{"compound": "ordered W0.5Mo0.5SeTe", "space_group": "#187", "method": "LDA", "theoretical minimum direct energy gap [eV]": 0.470}
{"compound": "monoclinic Li2ZrO3", "space_group": "C2/c", "method": "HSE06@PBE", "theoretical minimum direct energy gap [eV]": 5.836, "lab value": "smallest direct gap = 5.5 eV (powder, UV-vis diffuse reflectance)"}
{"compound": "rock salt LaN", "system": "+4.5% shear strain between [110] and [001]", "method": "HSEsol", "theoretical minimum direct energy gap [eV]": 0.687}
{"compound": "Ba1 Ca1 O1 S1", "space_group": "#160", "method": "HSE06@PBE", "theoretical minimum direct energy gap [eV]": 3.813}
{"compound": "bismuth selenide (BiSe2)", "space_group": "#12", "method": "r2SCAN+D3(BJ)", "theoretical minimum direct energy gap [eV]": 1.011}
{"compound": "GaSb-I", "method": "HSE06", "theoretical minimum direct energy gap [eV]": 0.454, "lab value": "band gap = 0.72 eV (sphalerite)"}
{"compound": "ScNbO4", "space_group": "P-4m2", "system": "at 10 GPa", "method": "LAK", "theoretical minimum direct energy gap [eV]": 2.621, "lab value": "ScNbO4 (monoclinic wolframite-type, P2/c) at ambient pressure: band gap = 4.8 eV (powder, UV-vis diffuse reflectance)"}
{"compound": "C1 Ge2 O2", "space_group": "#119", "system": "-3% biaxial strain in the (001) plane, other dimensions held", "method": "PBE+D3", "theoretical minimum direct energy gap [eV]": 1.639}
{"compound": "rock-salt NaCl", "space_group": "Fm-3m", "method": "GW (G0W0 from PBE)", "theoretical minimum direct energy gap [eV]": 8.144, "lab value": "band gap = 8.75 eV (at an uncertain temperature)"}
{"compound": "H2 Mo1 O6 Si1", "space_group": "#148", "method": "HSE06", "theoretical minimum direct energy gap [eV]": 2.760}
{"compound": "WMoSSe3", "space_group": "P3m1", "method": "PBE0@PBE", "theoretical minimum direct energy gap [eV]": 2.779}
{"compound": "ordered ZnSe0.4Te0.6", "space_group": "#8", "method": "r2SCAN", "theoretical minimum direct energy gap [eV]": 1.589}